| crystal | space group | case | functional | remark | result | measured |
|---|---|---|---|---|---|---|
| CuAgS4O10 | P-1 | - | rVV10 | - | volume 15.1 Å^3/atom | - |
| SrAg2Se2 | No. 164 | - | BLYP | - | heat of formation -1.00 eV per atom | - |
| Ta2Ir | No. 139 | fixed Zr2Ir cell | HSE | - | calculated electronic band gap 0.00 eV | - |
| Fe2CoB2 | No. 10 | - | PBEsol+SOC | - | calculated electronic band gap 0.00 eV | - |
| zinc-blende HgSe | No. 216 | +1% equibiaxial strain in (110) | GGA-PBEsol | - | volume 29.1 Å^3/atom | unstrained HgSe (F-43m): volume = 27.98 Å³/atom (diffraction) |
| Ti8Fe2ZnCd | No. 139 | uniaxial strain ∥ [001]: +1.5% | PET-OMat-S (machine-learned potential) | without LO-TO splitting | top zone-centre optical mode 330 cm⁻¹ | - |
| Ba2Ga3Si3In2 | No. 5 | - | WC | - | near-Fermi-level density of states (DOS, window half-width ≈ 0.4 eV) 0.336 states/eV per atom | - |
| SrAg2GaSi | I4mm | - | GGA-PBEsol | without LO-TO splitting | top zone-centre optical mode 300 cm⁻¹ | - |
| FePtCu2 | No. 99 | - | r²SCAN | - | mass per unit volume 12.31 g cm⁻³; average nearest-neighbor distance 2.547 Å; cell parameter a 2.708 Å; c-axis lattice parameter 6.951 Å; mean distance between the platinum site and the 12 closest atoms 2.668 Å | - |
| Hf3ZrCN3 | No. 71 | - | GGA-PBEsol | - | volume 11.7 Å^3/atom | - |
| TiW2Ru5Al2 | P4/mmm | - | GGA-PBEsol | - | near-Fermi-level density of states (DOS, window half-width ≈ 0.2 eV) 0.631 states/eV per atom; Voigt–Reuss–Hill shear modulus 122.8 GPa; Young's modulus E in the Hill approximation 318.3 GPa; elastic constant C11 410.4 GPa; elastic constant C12 161.0 GPa; elastic constant C13 205.6 GPa | - |
| Cr3MnSn2 | No. 99 | - | vdW-DF2 | - | calculated electronic band gap 0.00 eV | - |
| Ga2AlN3 | No. 157 | - | PET-OMat-S (machine-learned potential) | - | volume 11.4 Å^3/atom | - |
| ordered Hf0.2Ti0.8S2 | No. 12 | +1.6% equibiaxial strain in (001) | rVV10 | - | lowest zone-center optical phonon frequency (negative if imaginary) -80.88 cm⁻¹ | - |
| CaAl4As4Se | No. 160 | - | GGA-PBEsol | - | heat of formation -0.63 eV per atom | - |
| TaS | R-3m | - | AM05 | without LO-TO splitting | top zone-centre optical mode 179 cm⁻¹ | - |